Calculated properties

Formula, Symmetry, Method, Remark, Shear modulus (isotropic average) [GPa], Orientation-averaged Young's modulus [GPa], Poisson coefficient ν in the isotropic approximation, Single-crystal elastic constant C11 [GPa], Single-crystal elastic constant C12 [GPa], Single-crystal elastic constant C13 [GPa], measured
rutile FeF2, P42/mnm, revTPSS, -, 31.2, 84.8, 0.360, 114, 89.3, 88.5, "C11 126.5 GPa (1.5 K), C12 98.72 GPa (1.5 K), C13 93.04 GPa (1.5 K)"
Cs2AgBiBr6, Fm-3m, revPBE, -, 4.46, 12.2, 0.366, 18.8, 13.3, 13.3, "Young's modulus 22.6 GPa, C11 44.5 GPa (by inelastic x-ray scattering, on a single crystal), C12 19.4 GPa (single crystal, 293 K, Brillouin light scattering)"
tetragonal WSi₂, I4/mmm, hybrid DFT (HSE06), -, 216, 499, 0.157, 472, 125, 99.6, "shear modulus 204 GPa, Young's modulus 468 GPa, Poisson's ratio 0.15 (single crystal, ultrasonic pulse echo at room temperature), C11 442.8 GPa, C12 121.7 GPa, C13 81 GPa"
Bi₂Ge₃O₉, P6₃/m, RPBE, -, 21.5, 48.4, 0.123, 62.7, -0.6, 7.2, -
hcp Tm, -, hybrid DFT (HSE06), perhaps far from converged in the k-mesh, 35.7, 85.3, 0.193, 95.7, 31.9, 15.2, "shear modulus 30.5 GPa (hcp, 300 K), Young's modulus 74 GPa (hexagonal), Poisson's ratio 0.213 (polycrystal, 295 K), C11 92.5 GPa (ultrasonic velocities at room temperature), C12 33.5 GPa (ultrasonic velocities at room temperature)"
ZrB₁₂, Fm3̄m, BEEF-vdW, -, 207, 480, 0.157, 436, 132, 132, "C11 443 GPa (low-temperature measurement), C12 129 GPa (low-temperature measurement)"
chalcopyrite ZnSnAs₂, -, BEEF-vdW, -, 29.5, 73.9, 0.251, 75.3, 36.4, 36.2, Young's modulus 97.7 GPa
Cd₂SiO₄, Fddd, HSE06+D3, -, 47.2, 127, 0.342, 200, 68.8, 141, -
Ti₂InC MAX phase, -, DFT (r2SCAN), -, 106, 254, 0.194, 306, 70.8, 57.5, -
corundum-type V₂O₃, R3̄c, optB88-vdW, -, 97.8, 254, 0.301, 306, 135, 176, "shear modulus 81.2 GPa (α-Al2O3 type (trigonal), single crystal, 298 K, Hill average, ultrasonic pulse), Poisson's ratio 0.294 (α-Al2O3 type (trigonal), single crystal, 298 K, Hill average, ultrasonic pulse), C11 265 GPa (high-temperature metallic phase, 298 K), C12 71 GPa (trigonal, single crystal, 293 K, ultrasonic), C13 148 GPa (trigonal, single crystal, 293 K, ultrasonic)"
Bi₂MnTe₄, R3̄m, LAK, -, 11.6, 30.2, 0.302, 53.6, 25.7, 14.2, -
hcp Tc, P63/mmc, RPBE, -, 128, 334, 0.305, 464, 219, 170, "shear modulus 124 GPa (hcp, polycrystal, 78 K), Young's modulus 322 GPa (hcp), Poisson's ratio 0.31 (hcp)"